{"formula": "BaAgZn2Ga", "sg": "Imm2, #44", "xc": "MACE-MPA-0 (machine-learned potential)", "remark": "without LO-TO splitting", "highest zone-center phonon frequency [cm-1]": 144}
{"formula": "Ba2AuO4", "sg": "I4/mmm, #139", "xc": "PBEsol", "remark": "without LO-TO splitting", "highest zone-center phonon frequency [cm-1]": 556}
{"formula": "Cd2Ta2O7", "sg": "Fd-3m, #227", "xc": "r²SCAN+D3(BJ)-ATM", "remark": "without LO-TO splitting", "highest zone-center phonon frequency [cm-1]": 927}
{"formula": "Cu2MnSiS3Te", "sg": "Cm, #8", "xc": "r2SCAN", "remark": "not the ground state; without LO-TO splitting", "highest zone-center phonon frequency [cm-1]": 478}
{"formula": "Ni3N", "sg": "P6_322, #182", "xc": "PBEsol", "remark": "without LO-TO splitting", "highest zone-center phonon frequency [cm-1]": 638}
{"formula": "La3Y3Zn3AlIn2", "sg": "Imm2, #44", "xc": "MACE-MPA-0 (machine-learned potential)", "remark": "without LO-TO splitting", "highest zone-center phonon frequency [cm-1]": 204}
{"formula": "LaYO3", "sg": "R-3, #148", "xc": "r2SCAN", "remark": "without LO-TO splitting", "highest zone-center phonon frequency [cm-1]": 555}
{"formula": "epsilon-In2S3", "xc": "HSE06", "remark": "without LO-TO splitting", "highest zone-center phonon frequency [cm-1]": 342, "lab value": "In2S3 (tetragonal defect spinel, I41/amd): highest zone-centre phonon = 367 cm⁻¹ (Raman scattering)"}
{"formula": "MgO", "sg": "P4_2/mnm, #136", "xc": "PET-OMat-S (machine-learned potential)", "remark": "without LO-TO splitting", "highest zone-center phonon frequency [cm-1]": 596, "lab value": "MgO (rocksalt, Fm-3m): highest zone-centre phonon = 396.5 cm⁻¹ (single crystal, 295 K, infrared reflectance)"}
{"formula": "NiAu", "sg": "P4/nmm, #129", "case": "P = 6 GPa", "xc": "EAM (force field)", "remark": "without LO-TO splitting", "highest zone-center phonon frequency [cm-1]": 238}
{"formula": "SrCr2C2", "sg": "I4/mmm", "xc": "N12", "remark": "without LO-TO splitting", "highest zone-center phonon frequency [cm-1]": 625}
{"formula": "Sc4SnC2Sb", "sg": "P-6m2, #187", "xc": "PBEsol", "remark": "without LO-TO splitting", "highest zone-center phonon frequency [cm-1]": 553}
{"formula": "Cd2HgSe3", "sg": "Cc, #9", "case": "biaxially strained by -0.75% in the (001) plane", "xc": "r2SCAN", "remark": "without LO-TO splitting", "highest zone-center phonon frequency [cm-1]": 190}
{"formula": "RbTlS", "sg": "P3m1", "xc": "r2SCAN", "remark": "without LO-TO splitting", "highest zone-center phonon frequency [cm-1]": 210}
{"formula": "AlB2-type NbB2", "sg": "P6/mmm, #191", "case": "biaxially strained by +0.8% in the (10-10) plane", "xc": "PBEsol+SOC", "remark": "without LO-TO splitting", "highest zone-center phonon frequency [cm-1]": 814}
{"formula": "NaCuC2", "sg": "P4/mmm, #123", "xc": "r2SCAN", "remark": "without LO-TO splitting", "highest zone-center phonon frequency [cm-1]": 2001}
{"formula": "CaBi2O6", "sg": "P-31m, #162", "case": "biaxially strained by -1% in the (0001) plane", "xc": "PBEsol", "remark": "without LO-TO splitting", "highest zone-center phonon frequency [cm-1]": 567}
{"formula": "K5LiO2Po", "sg": "P4/mmm, #123", "xc": "r²SCAN+D3(BJ)-ATM", "remark": "without LO-TO splitting", "highest zone-center phonon frequency [cm-1]": 812}
{"formula": "InGa3P3As", "sg": "R3m, #160", "case": "biaxially strained by -1% in the (0001) plane", "xc": "GFN1-xTB (tight binding)", "remark": "without LO-TO splitting", "highest zone-center phonon frequency [cm-1]": 347}
{"formula": "CaWO4", "sg": "P2/c", "xc": "PBEsol", "remark": "without LO-TO splitting", "highest zone-center phonon frequency [cm-1]": 891, "lab value": "CaWO4 (I41/a): highest zone-centre phonon = 910 cm⁻¹ (spontaneous Raman)"}
{"formula": "Ba2Ag", "sg": "I4/mmm, #139", "xc": "PBEsol", "remark": "without LO-TO splitting", "highest zone-center phonon frequency [cm-1]": 93}
{"formula": "Mg2CdZnSe4", "sg": "P-42m, #111", "case": "with the lattice vectors of Mg2CdZnS4", "xc": "PBEsol+U", "remark": "without LO-TO splitting", "highest zone-center phonon frequency [cm-1]": 366}
{"formula": "Pt3Ag2Cu", "sg": "P-3m1, #164", "xc": "r2SCAN", "remark": "without LO-TO splitting", "highest zone-center phonon frequency [cm-1]": 236}
{"formula": "InAl7N5AsP2", "sg": "Pm", "case": "-1% uniaxial strain along [010]", "xc": "PET-OMAD-S (machine-learned potential)", "remark": "without LO-TO splitting", "highest zone-center phonon frequency [cm-1]": 726}
{"formula": "MnAlPb", "sg": "I4mm", "xc": "PBEsol", "remark": "without LO-TO splitting", "highest zone-center phonon frequency [cm-1]": 259}
{"formula": "VSn2S2Se4", "sg": "P3m1, #156", "xc": "rVV10", "remark": "without LO-TO splitting", "highest zone-center phonon frequency [cm-1]": 303}
{"formula": "LaAg2Sn2", "sg": "I4/mmm, #139", "xc": "SevenNet-l3i5 (machine-learned potential)", "remark": "without LO-TO splitting", "highest zone-center phonon frequency [cm-1]": 181}
{"formula": "Mg3HgTe4", "sg": "P-43m", "case": "+3% uniaxial strain along [001], other dimensions held", "xc": "HSE06", "remark": "without LO-TO splitting", "highest zone-center phonon frequency [cm-1]": 260}
{"formula": "LuInTe2", "sg": "R3m, #160", "xc": "PET-OMAD-S (machine-learned potential)", "remark": "without LO-TO splitting", "highest zone-center phonon frequency [cm-1]": 130}
{"formula": "Mg2Cd3S4Se", "sg": "Imm2, #44", "case": "biaxially strained by +0.75% in the (001) plane", "xc": "PBEsol", "remark": "without LO-TO splitting", "highest zone-center phonon frequency [cm-1]": 359}
{"formula": "Pd2Al", "sg": "I4/mmm, #139", "xc": "PBEsol", "remark": "without LO-TO splitting", "highest zone-center phonon frequency [cm-1]": 319}
{"formula": "Hf2SnSSe5", "sg": "Cm, #8", "case": "uniaxially strained by +2% along [010]", "xc": "PET-OMat-S+D3(BJ) (machine-learned potential)", "remark": "without LO-TO splitting", "highest zone-center phonon frequency [cm-1]": 285}